compound & symmetry & case & method & remark & theoretical band gap [eV] & experiment \\
\hline
Cu2V1.5As0.5O7 & #15 & random substitutional alloy & HSE06 hybrid DFT & - & 3.58 & - \\
Ir3InBa4O12 & #12 & - & r2SCAN meta-GGA & - & 0.00 & - \\
Bi2TeO6 & #64 & - & r2SCAN meta-GGA & - & 2.04 & - \\
Sr0.3Ba2.7V2O8 & #166 & random substitutional alloy & HSE06 hybrid DFT & - & 5.37 & - \\
wurtzite-stannite CZTS & - & - & r2SCAN meta-GGA & - & 0.39 & - \\
(TaxNb1−x)2O5 (x = 0.75) & #15 & random substitutional alloy & HSE06 hybrid DFT & - & 4.42 & - \\
HfxZr1−xSe2 (x = 0.889) & #164 & random substitutional alloy & HSE06 hybrid DFT & - & 1.12 & - \\
BiAgP2S6 & #2 & - & r2SCAN+rVV10 & - & 1.36 & band gap = 1.7 eV (powder, 295 K, diffuse reflectance) \\
GdGaxSc1−xO3 (x = 0.25) & #62 & random substitutional alloy & HSE06 hybrid DFT & - & 6.31 & - \\
U3TaC4 & P2/c & - & r2SCAN meta-GGA & - & 0.00 & - \\
MoxW1−xS2 (x = 0.103) & #160 & random substitutional alloy & HSE06 hybrid DFT & - & 1.59 & - \\
Be2TeSe & I-42d & - & r2SCAN meta-GGA & - & 2.62 & - \\
Ba1.75Sr0.25SiO4 & Pnma & random alloy & HSE06 hybrid DFT & - & 6.41 & - \\
SexFe1−xO2 (x = 0.75) & #135 & random substitutional alloy & HSE06 hybrid DFT & The cell didn't keep the structure that is given, since its atoms moved up to 1.6 Å from their sites, the atoms of one kind of site moved 0.96 Å together and it was strained by 8%, so its values are those of a distorted form & 1.48 & - \\
In3SeF7 & P3m1 & - & r2SCAN+rVV10 & - & 3.12 & - \\
Co2Se2BrCl & #25 & - & r2SCAN+rVV10 & - & 0.00 & - \\
Sr0.2Ca1.8CuO3 & Immm & random alloy & HSE06 hybrid DFT & - & 3.27 & - \\
Hg2KF6 & #12 & - & r2SCAN+rVV10 & - & 0.00 & - \\
Gd0.875Y0.125AlO3 & Pnma & random alloy & HSE06 hybrid DFT & - & 6.87 & - \\
ScxBi1−xVO4 (x = 0.125) & #141 & random substitutional alloy & HSE06 hybrid DFT & - & 3.85 & - \\
Ge(Se1−xSx)2 (x = 0.75) & #122 & random substitutional alloy & HSE06 hybrid DFT & - & 2.98 & - \\
Sr3Fe3Nb0.2Sb0.8Si2O14 & #150 & random substitutional alloy & HSE06 hybrid DFT & - & 4.06 & - \\
Sr5V3O12F (strontium fluorovanadate) & #176 & - & r2SCAN meta-GGA & - & 4.42 & - \\
Al4SiC4 & #186 & - & r2SCAN meta-GGA & - & 1.47 & band gap = 2.5 eV (hexagonal wurtzite-type Al4SiC4, phase modulated spectroscopic ellipsometry) \\